Simulation summary

According to PBEsol, La2CoO4 (I4/mmm) has a formation enthalpy of -2.73 eV/atom.
At the LDA level, Hf3Nb3CrN7 (Cm) (-0.75% biaxial strain in the (010) plane) shows a calculated energy gap of 0.00 eV.
According to PBEsol, HfO₈Ti₃ (No. 21) (+0.75% axial strain in the [100] direction) has an electron effective mass m* of 0.65 mₑ.
According to LDA, ZnIn2SiO6 (R-3) has an electron effective mass m* of 0.21 mₑ.
According to PBE, GeN₈Si₂Sn₃ (No. 6) (biaxially strained by -1% in the (001) plane) has an a-axis length of 8.250 Å, a lattice parameter b of 3.175 Å, a c-axis length of 8.404 Å, a calculated density of 5.117 g/cm^3, an average distance from each atom to its closest neighbor of 1.850 Å and a distance from silicon to the closest atom in its first coordination shell of 1.739 Å.
According to r2SCAN, Ca₅O₆Zn (No. 187) has a calculated energy gap of 2.75 eV.
At the AM05 level, MnMoN₂ (No. 194) shows a DOS near E_F (about ±0.2 eV) of 0.443 states/eV per atom and a highest spin magnetic moment among all atomic sites of 1.902 μB.
According to PET-OMAD-S+D3(BJ) (machine-learned potential), InGa3AlSb5 (R3m) (+2% biaxial strain in the (0001) plane) has a strain energy E_s of 7.305 meV per atom and a mean in-plane stress (negative in compression) of 1.997 GPa.
According to PBEsol, O₄SiSn (No. 65) (biaxially strained by +2% in the (001) plane) has a volume of 10.2 Å³/atom.
At the BLYP level, Ge₃N₈Zr₃ (No. 146) shows an electron effective mass m* of 0.36 mₑ.
According to MACE-MPA-0 (machine-learned potential), O₈PbRu₃ (No. 12) (-1% axial strain in the [001] direction) has a volume of 11.9 Å³/atom.
According to SevenNet-l3i5 (machine-learned potential), GaInN₂ (No. 115) has a B_0 of 147 GPa.
At the r2SCAN+D3(BJ) level, BaO₆SrTi₂ (No. 123) (biaxially strained by -1% in the (001) plane) shows a calculated energy gap of 2.23 eV. In the lab, Ba0.5Sr0.5TiO3 (alloy, Pm-3m) shows an optical gap of 3.05 eV (film, spin-coated at 5500 rpm on Si, annealed at 850 C, Tauc plot from reflectance).
At the PBEsol level, CdGa₂O₄ (No. 227) (at the lattice parameters of ZnGa₂O₄) shows a calculated energy gap of 2.05 eV. In experiments on unstrained CdGa2O4 (Fd-3m), the band gap is 3.5 eV (powder, diffuse reflectance).
According to LDA, ClFLi₂ (No. 123) has a formation enthalpy of -2.39 eV/atom.
At the PBE+D3(BJ) level, Cs₂HgSe₂ (No. 55) shows a harmonic mean of the directional hole effective masses of 2.928 mₑ.
At the BLYP level, AgCoNiTi (No. 99) (remark: doubtful: it includes the strain energy of another functional's geometry) shows a formation enthalpy of -0.13 eV/atom.
At the PET-MAD-S 1.6 (machine-learned potential) level, GeSe₂Zn (No. 166) shows a lowest zone-center optical phonon frequency (negative if imaginary) of -78.06 cm⁻¹.
According to RPBE+D3, GaSb (biaxially strained by +1% in the (001) plane) has a strain energy E_s of 1.290 meV per atom and a mean in-plane stress (negative in compression) of 0.722 GPa.
According to PBE, gamma-Ge₃N₄ has a static k value of 16.3. As measured, Ge3N4 (amorphous) has a static permittivity of 8 (CVD film).
At the GLLB-SC level, BaO₃Ti (No. 87) shows a calculated min. direct gap of 4.848 eV. In the lab, BaO3Ti (tetragonal, P4mm) shows a smallest direct gap of 3.05 eV (single crystal, 298 K, from k^2 extrapolation, optical absorption edge).
At the optB88-vdW level, AgNSe₂ (No. 44) shows a calculated energy gap of 0.00 eV.
According to HSEsol, KLaTi2O6 (Amm2) has a calculated energy gap of 3.29 eV.
According to rev-vdW-DF2, h-BN (No. 194) (biaxially strained by +1% in the (0001) plane) has a calculated energy gap of 3.41 eV. In the lab, unstrained BN (hexagonal, P63/mmc) shows a band gap of 5.8 eV (298 K).